r2SCAN run on B20 PtAl in P213 finished: ΔHf = -1.1 eV per atom; vs measured: formation enthalpy = -47.95 kcal/mol (298 K)
PBE run on α-quartz germanium(IV) oxide in P3121 finished: length of lattice vector a = 5.094 Å, c = 5.768 Å; vs measured: a = 4.972, c = 5.684 Å (trigonal, C8 type)
vdW-DF2 run on hexagonal BaTiSi3O9 in P-6c2 finished: length of lattice vector a = 6.778 Å, c = 9.949 Å; vs measured: a = 6.6, c = 9.71 Å (benitoite)
HSE06 run on orthorhombic SrTa2O6 (strontium metatantalate) in Pnma finished: theoretical VBM–CBM gap = 4.9 eV; vs measured: band gap = 4.4 eV (orthorhombic)
PBEsol run on kyawthuite (bismuth antimonate) finished: ΔHf = -1.4 eV per atom
vdW-DF-cx run on orthorhombic Ba2YInTe5 in Cmc21 finished: ΔHf = -1.3 eV per atom
BLYP run on wurtzite zinc monosulfide finished: high-frequency dielectric constant ε∞ = 5.90; vs measured: ZnS (phase not stated): electronic permittivity = 5.13
RPBE run on cubic Pd2ZrGa in Fm-3m finished: volume per atom = 17 Å3/atom
r2SCAN+D4 run on B2 ErAu finished: length of lattice vector a = 3.525 Å; vs measured: a = 3.535 Å (CsCl type, 298 K)
r2SCAN, at 300 K with vibrations run on Ti3SiC2 in P63/mmc finished: volume per atom = 12 Å3/atom; vs measured: volume = 11.89 Å³/atom (diffraction)
r2SCAN+U run on monoclinic V6O13 (hexavanadium tridecaoxide) in C2/m finished: volume per atom = 11 Å3/atom; vs measured: volume = 11.49 Å³/atom (diffraction)
r2SCAN+D3 run on C15 GdFe2 in Fd-3m finished: volume per atom = 16 Å3/atom